DFT results

Crystal	Space group	System	Theory	Remark	Result	experimental value
(111)-oriented Pt3Ge2 surface	Cmcm, #63	-	r2SCAN meta-GGA	-	surface formation energy 1.2 J/m²	-
AgCuRhTiO4	P2/m	-	r2SCAN+U	-	calculated band-gap energy 0.0 eV	-
SbO2	Cm, #8	-	the learned potential PET-MAD, at its own relaxed structure and not DFT's	-	mean atomic volume of the MLFF-optimized structure 14.85 Å^3/atom; formation energy from a machine learning potential at its own optimized geometries -1.320 eV per atom; ΔE_MLIP vs. competing phases (all phases MLIP-relaxed) 154 meV atom⁻¹	Sb2O4 (phase not stated): formation enthalpy = -907.5 kJ/mol (298 K); SbO2 (Pna21): volume = 12.81 Å³/atom (diffraction)
Sc2TiSnO6	P-3	-	r2SCAN+rVV10	-	formation energy per atom -3.2 eV per atom	-
Sc2GaN3	P63/mmc, #194	-	r2SCAN meta-GGA	-	mean atomic volume 13 Å^3/atom	-
BaMgTiTe4	I-4, #82	-	r2SCAN+rVV10	-	shear modulus 10 GPa; Young's modulus 27 GPa	-
Fe3NiP2	Pmc21, #26	-	r2SCAN meta-GGA	-	shear modulus 95 GPa; Young's modulus 241 GPa	-
ZnSiP2	P-4m2, #115	-	LAK	-	formation energy per atom -0.4 eV per atom	ZnSiP2 (I-42d): formation enthalpy = -0.321 eV/atom
K4CdAsP	P21/m, #11	-	r2SCAN meta-GGA	-	calculated band-gap energy 1.1 eV	-
TlBaF5	Pbcm	-	G0W0@r2SCAN, before the exciton	-	calculated G₀W₀ quasiparticle gap (excitonic effects neglected) 6.29 eV	-
Mg3Zn2O5	I4/mmm	-	r2SCAN meta-GGA	-	formation energy per atom -2.2 eV per atom	-
Sc6MnNi	Amm2, #38	-	r2SCAN meta-GGA	-	mean atomic volume 21 Å^3/atom	-
Fe3GaO6	Cm, #8	-	r2SCAN+U	-	shear modulus 66 GPa; Young's modulus 176 GPa	-
Sc3WO6	Ia-3, #206	-	r2SCAN+U	-	volumetric mass density 5.73 g/cm³; decomposition energy (negative if stable) 68 meV atom⁻¹	-
(100)-oriented PrNiGe3 surface	Cmmm, #65	ISPIN = 1	r2SCAN meta-GGA	-	work function Φ 4.0 eV	-
(210)-oriented ordered Ba1.5Sr0.5HfReO6 surface	Pn-3m, #224	-	r2SCAN meta-GGA	-	surface formation energy 1.7 J/m²	-
(112)-oriented B2S surface	I41/amd, #141	-	r2SCAN meta-GGA	-	surface formation energy 1.7 J/m²	-
Mn2InCrS6	C2/m	-	r2SCAN+rVV10	-	magnetic moment 0.0 μB/atom	-
Ba2CaC6O6N6	R-3, #148	-	diffusion Monte Carlo on cohesion (with LDA's fixed nodes)	-	E_coh (DMC) 5.99 eV per atom	-
Ba2HfReN5	Pnma, #62	-	r2SCAN, of the electrons alone, at long wavelengths	-	index of refraction (n) 2.626; birefringence Δn 0.082	-
TiVN2	Fd-3m, #227	-	r2SCAN meta-GGA	-	mean atomic volume 9 Å^3/atom	-
calcite-type ScBO3	R-3c, #167	-	r2SCAN meta-GGA	-	volumetric mass density 3.44 g/cm³; decomposition energy (negative if stable) -18 meV atom⁻¹; atomization energy per atom 7.02 eV per atom	density = 3.47 g/cm³ (calcite, X-ray)
MnSc2Se4	C2/m, #12	-	r2SCAN+rVV10	-	volumetric mass density 4.81 g/cm³; atomization energy per atom 4.91 eV per atom	-
(001)-oriented Th2COTe surface	I-4m2, #119	differently terminated	r2SCAN meta-GGA	may be polar	surface formation energy 1.5 J/m²	-